Compound & Space group & Case & Functional & Remark & Result & measured \\
\hline
body-centered cubic Li & - & +2.4% uniaxial strain along [001] & HSE06 hybrid DFT & - & volume per atom 21 Å^3/atom & unstrained Li (Im-3m): volume = 21.61 Å³/atom (293 K, diffraction) \\
ScMoCr$_4$ & #216 & - & r2SCAN+rVV10 & doubtful: it includes the strain energy of another functional's geometry & formation energy 0.2 eV per atom & - \\